First-principles data

At the PET-OMAD-S (machine-learned potential) level, Hf₆C₅ (C2/m, no. 12) shows an isotropic shear modulus μ (Hill approximation) of 142.0 GPa, a polycrystalline Young's modulus (Hill) of 343.8 GPa, a ν_VRH of 0.210, a longitudinal wave speed cL in a polycrystal of 5.519 km s⁻¹, a shear sound speed (polycrystalline) of 3.343 km s⁻¹ and a θD from elastic constants of 462.7 K. According to PBEsol, the Ge_Si defect in CaF2-type cobalt disilicide (6.25% Ge) has a lattice constant a of 5.328 angstrom, a mean dopant-site bond length (CN = 4) of 2.335 angstrom and a ΔV_atom/V_atom of 1.036 %. According to MACE-MPA-0+D3(BJ) (machine-learned potential), BiSbSeTe₂ (R3m, no. 160) has a bulk modulus of 36 GPa. Experimentally, TiO2 (P42/mnm) has a volume of 10.41 Å³/atom (diffraction). At the PET-MAD-S 1.6 (machine-learned potential) level, TiO2-II (Pbcn) shows an average volume per atom of 10.2 Å³ per atom. According to PBEsol, the Oᵢ⁰ defect in MnInAlO₄ (Imma, no. 74) (28-atom cell) (remark: not the ground state) has a total spin magnetic moment of the cell of 20 μ_B and a largest atomic spin magnetic moment of 4.414 μ_B. At the MACE-MPA-0 (machine-learned potential) level, Mg₂CdCu₃O₆ (Cm, no. 8) shows a bulk modulus of 106 GPa. According to PBE, a (112̄0) surface slab of TiCu (about 8 Å thick) has a lattice constant a of 4.566 angstrom, a unit cell dimension b of 4.700 angstrom, an avg. NN distance rNN of 2.478 angstrom and a thickness d from the bottommost to the topmost atom of 6.890 angstrom. According to optB88-vdW, ordered Ga₀.₆Al₀.₄P(112̄0) (R3m, no. 160) (3.9 Å film) has an electron affinity (EA) of 3.74 eV.